{"compound": "ZrS₃", "space_group": "P2₁/m", "method": "HSE06+D3", "calculated bandgap energy [eV]": 1.88, "experimental value": "optical gap = 2.17 eV (monoclinic, single crystal, optical transmission)"}
{"compound": "AcCrO₃", "space_group": "Pm3̄m", "method": "r²SCAN+rVV10", "electron band mass [m0]": 0.82}
{"compound": "K₂Mo₃As₃", "space_group": "P6̄m2", "method": "PBEsol, quasi-harmonic to first order", "orientationally averaged linear TEC α at T = 300 K (GGA-PBEsol) [10⁻⁶/K]": 19.5, "thermodynamic Gruneisen parameter γth from PBEsol at T = 300 K": 1.15, "PBEsol thermal pressure coefficient at 300 K [MPa/K]": 1.89}
{"compound": "CdTaS₂", "space_group": "P6₃/mmc", "method": "r²SCAN", "smallest principal plasma frequency ħω_p [eV]": 2.45, "fraction of incident solar radiation absorbed by a flat surface [%]": 55, "luminous transmittance in daylight (200 nm film) [%]": 3}
{"compound": "KLi₂ZrP₂", "space_group": "P3̄m1", "method": "r²SCAN+rVV10", "mean atomic volume [Å3/atom]": 22.9}
{"compound": "Rb3HfBi3", "space_group": "Cm", "method": "PBE", "density [g/cc]": 5.76, "E_hull (compound itself excluded from the hull) [meV/atom]": 140, "E_coh per atom [eV per atom]": 2.51, "D(EF) [per eV per atom]": 0.34}
{"compound": "MoMnRh₂", "space_group": "I4/mmm", "method": "r²SCAN", "current spin polarisation (positive for majority spin) [%]": 0.0, "smallest principal plasma frequency [eV]": 3.86, "largest principal value of the plasma frequency tensor [eV]": 4.83, "product of bulk resistivity and electron mean free path [10⁻¹⁶ Ω m²]": 9.8, "ρ × λ (best axis) [10⁻¹⁶ Ω m²]": 8.9, "(ρλ)_max (worst axis) [10⁻¹⁶ Ω m²]": 12.7}
{"compound": "Th3GeC", "space_group": "Pm-3m", "method": "r²SCAN", "mean atomic volume [Å3/atom]": 25.0}
{"compound": "NaPd", "space_group": "P6₃/mmc", "method": "r²SCAN", "density [g/cc]": 4.49, "E_coh per atom [eV per atom]": 2.40, "D(EF) [per eV per atom]": 0.508}
{"compound": "KNaMgGeO4", "space_group": "Pc", "method": "r²SCAN", "formation energy from the elements [eV per atom]": -2.19}
{"compound": "K2HfSe3", "space_group": "R-3", "method": "r²SCAN+rVV10", "formation energy from the elements [eV per atom]": -1.56}
{"compound": "NdScNi₄", "space_group": "F4̄3m", "method": "PBEsol, Reuss's bound at 300 K", "bulk modulus in the Reuss approximation at 300 K calculated with the PBEsol functional [GPa]": 131}
{"compound": "Cs3SbTe3", "space_group": "R3m", "method": "DD-RSH-CAM with spin-orbit coupling", "calculated DD-RSH-CAM minimum direct gap minus fundamental gap [eV]": 0.18}
{"compound": "MgP₄", "space_group": "P2₁/c", "method": "r²SCAN+rVV10", "formation energy from the elements [eV per atom]": -0.40}
{"compound": "Na₃Sc(BO₃)₂", "space_group": "P2₁/c", "method": "r²SCAN", "mean atomic volume [Å3/atom]": 11.5, "experimental value": "volume = 11.13 Å³/atom (153 K, diffraction)"}
{"compound": "TiNb2C", "space_group": "I4/mmm", "system": "wavelength: 450, thickness: 10", "method": "PBE, for the best-conducting or the mean polarisation", "energy ħω_pl of the lowest plasma resonance (highest-conductivity or mean polarisation) [eV]": 10.69}
{"compound": "Th₂(CN₂)N₂", "space_group": "Cmce", "method": "r²SCAN", "formation energy from the elements [eV per atom]": -1.46}
{"compound": "sinhalite (MgAlBO₄)", "method": "HSE06", "calculated bandgap energy [eV]": 8.25}
{"compound": "LaBO3", "space_group": "R3m", "method": "r²SCAN", "magnetic moment [μB/atom]": 0.00}
{"compound": "KNaMg₂H₃F₃", "space_group": "R3̄m", "method": "r²SCAN+rVV10", "formation energy from the elements [eV per atom]": -1.93}
{"compound": "LiNi₂FeO₄", "space_group": "P4/mmm", "method": "r²SCAN+U", "highest magnetic moment on any atom [μB]": 3.96, "Js [T]": 0.00, "energy of the lowest non-ferromagnetic order relative to the ferromagnetic state [meV per magnetic atom]": -156}
{"compound": "Li₅NbSi₂O₉", "space_group": "P1", "method": "r²SCAN", "mean atomic volume [Å3/atom]": 11.1}
{"compound": "Ca₃SiH₂", "space_group": "Cmcm", "method": "HSE06", "mean atomic volume [Å3/atom]": 20.4}
{"compound": "NaCaBi", "space_group": "P6₃/mmc", "method": "PBE", "density [g/cc]": 4.94, "E_hull (compound itself excluded from the hull) [meV/atom]": -26, "E_coh per atom [eV per atom]": 2.52, "D(EF) [per eV per atom]": 0.01}